First-principles data

At the PBEsol level, ZrSi2O6 [C2] shows a volume of 16 Å³/atom.
According to r2SCAN+D3(BJ), ordered Hf₀.₅Zr₀.₅TaTe₄ [P2/m, No. 10] (+1.2% uniaxial strain along [010]) has a volume of 29 Å³/atom.
At the PBE level, monoclinic HfO₂ (+2% biaxial strain in the (001) plane) shows a volume of 12 Å³/atom. When unstrained HfO2 (P21/c) is measured, the volume is 11.53 Å³/atom (diffraction).
According to CHGNet 0.3.0 (machine-learned potential), Al₄CN₃Ti₈ [P3̄m1, No. 164] has a volume of 13 Å³/atom.
At the MACE-MPA-0 (machine-learned potential) level, ordered Ba₀.₅Sr₀.₅TiO₃ [Fm3̄m, No. 225] (+1.5% biaxial strain in the (111) plane) shows a volume of 13 Å³/atom.
At the rev-vdW-DF2 level, B2NP [P3m1] shows a volume of 9 Å³/atom.
According to r2SCAN, BiFe₆Ga [P6̄m2, No. 187] (spins alternating (0001) planes) has a volume of 14 Å³/atom.
According to PBE+D3(BJ), Ba₃CdF₈ [Pm3̄m, No. 221] has a volume of 18 Å³/atom.
According to rev-vdW-DF2, SnAs2CSe5 [P3m1] has a volume of 22 Å³/atom.
At the PET-OMat-S (machine-learned potential) level, Nb₃Si₄Zr [Pmmm, No. 47] shows a volume of 17 Å³/atom.
According to PBE, B₄Co₅Fe₃ [Amm2, No. 38] (+3% uniaxial strain along [010]) has a volume of 9 Å³/atom.
According to r2SCAN, CdMg₂O₆Zn₃ [Pmmm, No. 47] has a volume of 10 Å³/atom.
At the PBE level, LaNi2P2 [I4/mmm] (-1% uniaxial strain along [110]) shows a volume of 15 Å³/atom. When unstrained LaNi2P2 (I4/mmm) is measured, the volume is 15.47 Å³/atom (diffraction).
At the PBE level, In6PSb5 [P-4m2] shows a volume of 35 Å³/atom.
At the PBE level, CN₂Ti₃ [P3̄m1, No. 164] shows a volume of 10 Å³/atom.
At the TPSS level, Al₃AsP₂ [P3m1, No. 156] (-1% uniaxial strain along [0001]) shows a volume of 21 Å³/atom.
According to LDA, ordered In₀.₄Ga₀.₆P [R3m, No. 160] has a volume of 22 Å³/atom.
According to PBE, Co₆Ge₆Ta [P6/mmm, No. 191] (+2% uniaxial strain along [1-100]) has a volume of 13 Å³/atom.
At the LDA level, corundum-type Ti2O3 [R-3c] (+1% biaxial strain in the (10-10) plane) shows a volume of 10 Å³/atom. Experimentally, unstrained Ti2O3 (R-3c) has a volume of 10.44 Å³/atom (diffraction).
According to PBE+D3(BJ), S₂W [P6₃/mmc, No. 194] has a volume of 17 Å³/atom. Experiment gives it a volume of 17.68 Å³/atom (diffraction).
At the PBE level, Al₁₂Hf₃Sc [P4mm, No. 99] (-2% uniaxial strain along [001]) shows a volume of 17 Å³/atom.
At the PBE level, Hf₄SnZr₃ [Pmm2, No. 25] shows a volume of 23 Å³/atom.
According to LDA, gamma-BrCu [F4̄3m, No. 216] has a volume of 21 Å³/atom. When it is measured, the volume is 23.09 Å³/atom (diffraction).
At the PBEsol level, Si5Ge3 [P-43m] (-2% biaxial strain in the (110) plane) shows a volume of 20 Å³/atom.
At the LDA level, MoSeTe [R3m, No. 160] (+2.4% biaxial strain in the (0001) plane) shows a volume of 23 Å³/atom.
According to LDA, ZrTi3O8 [C2/m] has a volume of 11 Å³/atom.
At the PBE level, TaN [I41md] shows a volume of 11 Å³/atom. Measurements on TaN (P6/mmm) find a volume of 11.28 Å³/atom (diffraction).
According to MEAM (force field), β-Ti has a volume of 18 Å³/atom. When it is measured, the volume is 17.68 Å³/atom (298 K, diffraction).
At the PET-OMat-S (machine-learned potential) level, Al₂CaHfO₆ [Imm2, No. 44] (at 6 GPa) shows a volume of 10 Å³/atom.
According to GFN1-xTB (tight binding), ordered Si₀.₅Ge₀.₅ [P3m1, No. 156] has a volume of 23 Å³/atom.
According to rigid-ion Morse (force field), ordered Mg₀.₅Zn₀.₅O [P4/mmm, No. 123] (-4.5% uniaxial strain along [100]) has a volume of 9 Å³/atom.
According to r2SCAN+rVV10+SOC, Te₂W [Pa3̄, No. 205] has a volume of 25 Å³/atom.